DFT results

We ran DFT-PBEsol on In3GaAl2Sb6 (P-4m2) (-2% biaxial strain in the (001) plane) and found that its average volume per atom is 31.1 Å3/atom.

We ran HSEsol on A-type Sc₂O₃ and found that its calculated bandgap energy is 5.16 eV. Experimentally, Sc2O3 (Ia-3) has a band gap of 6.0 eV (approximate).

We ran DFT-PBEsol on CuCr₂S₂Te₂ (Cm, monoclinic) (-2.25% biaxial strain parallel to (100), zero out-of-plane strain) (remark: doubtful) and found that its calculated bandgap energy is 0.00 eV.

When HfSnGe2O8 (I-4) is calculated with MACE-MPA-0 (machine-learned potential), the E_f is -2.23 eV/atom.

When Ti₃CN₂ (P3̄m1, trigonal) is calculated with MACE-MPA-0 (machine-learned potential), the stiffness matrix element C44 is 209.1 GPa, the Hill-averaged Poisson ratio is 0.213, the polycrystalline longitudinal elastic wave velocity vl is 10.11 km s⁻¹, the polycrystalline shear wave velocity is 6.106 km s⁻¹ and the Debye characteristic temperature from elastic data is 940.6 K.

When cubic CsPbI₃ (at p = 2 GPa) is calculated with DFT (LDA), the average volume per atom is 43.0 Å3/atom. Experiment gives CsPbI3 (Pnma) at ambient pressure a volume of 44.39 Å³/atom (293 K, diffraction).

We ran rigid-ion Morse (force field) on α-quartz SiO₂ (P3₁21, trigonal) ((0001) in-plane biaxial strain of +1.5%) and found that its E_strain is 1.595 meV atom⁻¹ and its mean in-plane stress σ∥ (positive = tensile) is 1.313 GPa.

When NbW₂MoS₈ (Pmm2, orthorhombic) ((010) in-plane biaxial strain of +1%) is calculated with GFN1-xTB (tight binding), the average volume per atom is 17.3 Å3/atom.

When rock-salt RbBr (Fm-3m) (+1.5% biaxial strain in the (110) plane) is calculated with DFT-PBEsol (remark: without LO-TO splitting), the highest phonon wavenumber at q = 0 (without LO–TO splitting) is 89 1/cm. In experiments on RbBr (Fm-3m), the highest zone-centre phonon is 88 cm⁻¹ (film, far-infrared transmission).

When Cd₃Bi₂ (Pn3̄m, cubic) is calculated with DFT-PBEsol, the average volume per atom is 32.7 Å3/atom.

When SrMnBi2 (I-4m2) (+0.75% uniaxial strain along [110]) is calculated with B3LYP, the total magnetic moment per atom is 0.00 μB/atom.

We ran DFT-PBEsol on Sr₂ZrRuO₆ (P4/mmm, tetragonal) (ε_[001] = -1%, uniaxial) and found that its calculated bandgap energy is 0.00 eV.

We ran DFT (LDA) on MgZrBi₂ (R3̄m, rhombohedral) (uniaxial strain ∥ [0001]: +1%, transverse dimensions constant) and found that its near-Fermi-level density of states (DOS, window half-width ≈ 0.2 eV) is 0.461 states/eV per atom and its mean Fermi velocity ⟨vF⟩ is 4.714 10⁵ m/s.

When ZrTiGeSi3 (C2) (-3% biaxial strain in the (001) plane, other dimensions held) is calculated with PET-OMat-S (machine-learned potential), the E_strain is 27.48 meV atom⁻¹ and the mean in-plane stress σ∥ (positive = tensile) is -9.898 GPa.

We ran BLYP on Lu₂PdGa₈ (P4/mmm, tetragonal) and found that its average volume per atom is 20.1 Å3/atom.

We ran DFT-r2SCAN on TaWN2 (Pmm2) (+1.5% biaxial strain in the (001) plane) and found that its a-axis length is 2.924 angstrom, its b lattice parameter is 8.830 angstrom, its c is 4.970 angstrom, its D_calc is 15.25 g cm⁻³, its avg. NN distance rNN is 2.210 angstrom and its shortest W–X distance (X in the first shell) is 2.205 angstrom.

We ran DFT-r2SCAN on HfSiO₄ (C2/m, monoclinic) (remark: doubtful: it includes the strain energy of another functional's geometry) and found that its E_f is -3.24 eV/atom. When HfSiO4 (hafnon (zircon structure), I41/amd) is measured, the formation enthalpy is -2050.6 kJ/mol (298 K, drop solution calorimetry).

When a freestanding sheet of SnSe is calculated with DFT-PBE (remark: without LO-TO splitting), the highest phonon wavenumber at q = 0 (without LO–TO splitting) is 193 1/cm.

We ran DFT-r2SCAN on GaNbCS (R3m, rhombohedral) and found that its calculated bandgap energy is 0.00 eV.

We ran revPBE on PbGeSi₁₄ (P4̄2m, tetragonal) (remark: doubtful: it includes the strain energy of another functional's geometry) and found that its E_f is 0.09 eV/atom.

When a freestanding sheet of TaO₂ is calculated with DFT-PBEsol, the WF is 5.20 eV.

We ran DFT (LDA) on TiHfCN (I-4m2) (remark: doubtful: it includes the strain energy of another functional's geometry) and found that its E_f is -1.57 eV/atom.

We ran DFT-r2SCAN on Cu₁₂Sn₃Sb (Pmm2, orthorhombic) and found that its average volume per atom is 14.2 Å3/atom.

We ran DFT (LDA) on GaAs (P63mc) (on the lattice of InAs) and found that its compression modulus is 21 GPa. Experimentally, unstrained GaAs (cubic, F-43m) has a bulk modulus of 75 GPa.